Ta3AlC (Cmcm, no. 63), Nb at infinite dilution by DFT (PBEsol) => solution energy of Nb on the Ta site -0.21 eV, heat of solution of niobium on the tantalum sublattice at the solubility limit 0.40 eV, change in supercell volume on replacing one tantalum atom with niobium 0.0 Å^3
ZnPo (F-43m) by hybrid DFT (HSE06) => theoretical minimum direct band gap 0.54 eV
Mn4FeGe3 (P6322), elements: metals by DFT (r2SCAN) => minimum anti-site pair energy 0.07 eV
CaNiBN (P4/nmm) by DFT (r2SCAN) => bulk modulus B 139 GPa
W2N3 (P6_3/mmc, no. 194) by r²SCAN+rVV10 => V/N 11 Å3/atom
MgB4 (Pnma, no. 62) by r²SCAN+rVV10 => bulk modulus B 165 GPa
Ca8In3 (P-1, no. 2) by DFT (r2SCAN) (remark: the magnetic order is undecided) => maximum local moment m_max 0.10 μ_B, magnetisation μ_0M 0.02 T, absolute DOS spin polarization at E_F 42 %
inverse spinel Zn2SnO4 (Imma, no. 74), (101) face by r²SCAN+rVV10 (remark: about 1.4 eV more on a face of like energy) => electron affinity E_ea calculated with a semilocal XC functional 3.66 eV, ionization energy (IE) calculated with a semilocal XC functional 5.21 eV [experimental value: Zn2SnO4 (Fd-3m): electron affinity 4.1 eV, ionisation energy 7.94 eV]
RhGa3 (P42/mnm) by DFT (r2SCAN) => density ρ 7.50 g cm⁻³, E_hull (compound itself excluded from the hull) 16 meV atom⁻¹, cohesive energy 3.92 eV/atom, density of states at the Fermi level 0.16 per eV per atom
MgPt5As (P4/mmm, no. 123) by DFT (r2SCAN) => modulus of rigidity 78 GPa, E 208 GPa
Cd2Mn3O8 (C2/m, no. 12) by DFT (r2SCAN) => V/N 11 Å3/atom [experimental value: volume 11.22 Å³/atom (diffraction)]
Co4RuGa (C2/m, no. 12), (11-2) face by DFT (r2SCAN) => specific surface energy 2.1 J m⁻²
CaO2 (C2/c) by DFT (r2SCAN) => V/N 12 Å3/atom
alpha-NaVO3, (110) face, another cut by r²SCAN+rVV10 => specific surface energy 0.5 J m⁻²
Sc4MgPt5 (P4/mmm, no. 123) by DFT (r2SCAN) => density ρ 11.32 g cm⁻³, E_hull (compound itself excluded from the hull) 10 meV atom⁻¹, cohesive energy 5.86 eV/atom, density of states at the Fermi level 0.46 per eV per atom
Pb3ZrTi2O9 (Pmm2), Sc on Ti's site by a hydrogen-like model (on r²SCAN's band mass) (remark: a hydrogen-like estimate) => acceptor charge transition level referenced to the VBM 0.00 eV, depth ΔE of the deepest defect level from the closer of E_c and E_v 0.00 eV
ordered Ta0.5Nb0.5C (R-3m, no. 166) by DFT (r2SCAN) => degree of elongation of the equilibrium particle shape 1, flatness of the Wulff polyhedron 1, area fraction of the dominant facet family in the Wulff shape 100 %, Wulff-shape surface energy Σγ_hkl A_hkl/ΣA_hkl 1.623 J m⁻², E_f of a 5 nm nanoparticle -0.500 eV/atom, Wulff crystal sphericity 0.81
K2MnP2 (Ibam), (010) surface by DFT (r2SCAN) => r2SCAN energy change on adsorption of N2 without dissociation -0.11 eV
wurtzite MgSe, V_Mg^{0} by r²SCAN+rVV10 => M_tot(with vacancy) − M_tot(pristine) 0.00 μ_B
Y3NiRh (P2_1/m, no. 11), (001) face, no spin by DFT (r2SCAN) => work function Φ 2.8 eV
Sc4Sn2C (I4/mmm, no. 139), (001) face by DFT (r2SCAN) => specific surface energy 0.7 J m⁻²
CsBiMgSe3 (P21/m) by r²SCANh => theoretical band gap 2.4 eV
Sr2PdO3 (Immm) by DFT (r2SCAN) => theoretical band gap 0.6 eV
LiCu2Zn2 (Cmcm, no. 63) by DFT (r2SCAN) => net spin moment 0.0 Bohr magnetons per atom
MnCoAs (Pnma, no. 62) by DFT (r2SCAN) => enthalpy of formation -0.3 eV/atom
In3SbS2 (Cc, no. 9) by hybrid DFT (HSE06) => theoretical minimum direct band gap 0.83 eV, theoretical band-gap energy (incl. SOC) 0.55 eV
CaNi7Al16O32 (Cm, no. 8) by r²SCAN+U => theoretical band gap 3.2 eV
BaPt2Al (Pnma) by DFT (r2SCAN) => density ρ 10.57 g cm⁻³, E_hull (compound itself excluded from the hull) 151 meV atom⁻¹, cohesive energy 5.09 eV/atom, density of states at the Fermi level 0.35 per eV per atom
HfGe7Si16S48 (C2), (311) surface by DFT (r2SCAN) => specific surface energy 0.3 J m⁻²
Ga2SeO6 (P42/mnm) by r²SCAN+rVV10 => V/N 10 Å3/atom
CaCuO2 (P4/mmm, no. 123) by r²SCANh => maximum local moment m_max 0.59 μ_B, magnetisation μ_0M 0.00 T [experimental value: ordered moment 0.51 μB (for Cu)]
Sr7Ag8Sn(AsO4)8 (P1, no. 1) by hybrid DFT (HSE06) => theoretical band gap 3.1 eV